Simulation summary

| Formula | Space group | Case | expt. | Functional | Remark | Result |
|---|---|---|---|---|---|---|
| N₅Nb₄Ta | P6̄m2, no. 187 | -1% uniaxial strain along [0001] | - | PBEsol | - | density of states within about 0.2 eV of the Fermi level 0.109 states/eV per atom; energy relative to the unstrained cell 2.719 meV/atom; uniaxial stress, positive in tension -7.830 GPa |
| CdCu₂O₄Pb | P4mm, no. 99 | - | - | rev-vdW-DF2 | - | formation energy -0.71 eV/atom |
| cubic CaZrO3 | Pm-3m | - | volume = 12.99 Å³/atom (diffraction) | SevenNet-l3i5+D3(BJ) (machine-learned potential) | - | volume 14.2 Å³/atom |
| AlBN₂ | P3m1, no. 156 | +1.2% uniaxial strain along [0001] | - | PBEsol | - | lattice constant a 2.845 Å; lattice constant c 4.725 Å; density 3.299 g/cm³; mean distance to the nearest neighbour 1.647 Å; shortest distance from B to its first shell of neighbours 1.528 Å; longest distance from B to its first shell of neighbours 1.528 Å |
| As₄S₃Se₃ | - | sheet | - | MACE-MPA-0 (machine-learned potential) | - | formation energy -0.12 eV/atom |
| BiAlO3 | R3m | - | - | PBE | - | computed band gap 2.62 eV |
| CaSi₂ | P3̄m1, no. 164 | on the lattice of BaSi2 | - | PBE | - | density of states within about 0.2 eV of the Fermi level 0.191 states/eV per atom |
| Hf₃Pt | P6₃/mmc, no. 194 | at 5 GPa | - | PBEsol | - | density of states within about 0.2 eV of the Fermi level 1.003 states/eV per atom |
| Si₂Sn | Imma, no. 74 | - | - | PBE | - | computed band gap 0.00 eV |
| AsGa | - | - | highest zone-centre phonon = 269.1 cm⁻¹ (polycrystal, 295 K, micro-Raman) | GFN1-xTB (tight binding) | without LO-TO splitting | highest zone-center phonon 212 cm-1 |
| HfO₄Ti | C2/m, no. 12 | C2/m order with 75% unlike pairs | - | MACE-MPA-0 (machine-learned potential) | - | energy relative to the C2/m order with 25% unlike pairs -7.872 meV/atom |
| CGe₁₁ | Cm, no. 8 | - | - | SevenNet-0 (machine-learned potential) | - | bulk modulus 52 GPa |
| CNNb₂ | P3m1, no. 156 | +3% biaxial strain in the (0001) plane | - | PBEsol | - | lattice constant a 3.364 Å; lattice constant c 5.497 Å; density 6.529 g/cm³; mean distance to the nearest neighbour 2.020 Å; shortest distance from Nb to its first shell of neighbours 2.015 Å; longest distance from Nb to its first shell of neighbours 2.083 Å |
| MoSe₆SnZr | P3m1, no. 156 | - | - | PBEsol | - | density of states within about 0.2 eV of the Fermi level 0.267 states/eV per atom |
| TiP-type AsZr | P6₃/mmc, no. 194 | - | - | PBEsol | - | density of states within about 0.2 eV of the Fermi level 0.302 states/eV per atom; shear modulus (Hill average) 70.25 GPa; Young's modulus (Hill average) 178.5 GPa; elastic constant C11 185.3 GPa; elastic constant C12 91.34 GPa; elastic constant C13 100.9 GPa |
| Cd₃Pd₃Sb₂ | Pm, no. 6 | - | - | LDA | - | density of states at the Fermi level 0.379 states/eV per atom |